[PBE] Pt1 Si1 W1 (space group Amm2, orthorhombic): density of states within about 0.4 eV of the Fermi level = 0.563 states/eV per atom
[PBE] Ir1 Pd1 (space group R-3m, rhombohedral), -2.4% isotropic strain within the (0001) plane: density of states within about 0.2 eV of the Fermi level = 1.335 states/eV per atom, mean Fermi velocity = 3.811 10⁵ m/s, energy relative to the unstrained cell = 30.78 meV/atom, mean in-plane stress, positive in tension = -14.40 GPa
[LDA] O10 P1 Ta2 V1 (space group Pm, monoclinic): volume = 11 Å³/atom
[PET-MAD-S 1.6 (machine-learned potential)] ordered Si0.5Ge0.5 (space group Ama2, orthorhombic), under uniaxial strain of +1.6% in the [100] direction, other dimensions fixed (remark: without LO-TO splitting): highest zone-center phonon frequency = 461 cm-1; vs experiment: Si0.5Ge0.5 (diamond-type random alloy, Fd-3m): highest zone-centre phonon = 490 cm⁻¹ (film, 300 K, Raman scattering)